orthorhombic Fe5 Mn1 Pd2 (space group Pmmm), -2% biaxial strain in the (001) plane by r2SCAN meta-GGA -> volume per atom 13 Å³ per atom
monoclinic C6H10S2 (space group P21/c), -1.5% biaxial strain in the (001) plane by r2SCAN+rVV10 -> volume per atom 10 Å³ per atom
tetragonal Ge2 Hf3 (space group P4/mbm) by PET-OMAD-S (machine-learned potential) -> volume per atom 18 Å³ per atom
orthorhombic Cr2 Nb1 O8 Ti1 (space group C222), at 4.5 GPa by MACE-MPA-0 (machine-learned potential) -> volume per atom 12 Å³ per atom
tetragonal Co1 Cu1 Ga2 Sr1 (space group P4/mmm) by DFT (PBEsol) -> volume per atom 19 Å³ per atom
rock-salt HgSe, started as I4/mmm by OFR2 -> volume per atom 23 Å³ per atom; vs experiment: HgSe (F-43m): volume = 28.15 Å³/atom (diffraction)
tetragonal Ni5 S2 Ti1 (space group I4/mmm) by rev-vdW-DF2 -> volume per atom 14 Å³ per atom
trigonal As6 Cu6 Hf2 Ta1 (space group P-31m), +1.5% biaxial strain in the (11-20) plane by DFT (PBEsol) -> volume per atom 17 Å³ per atom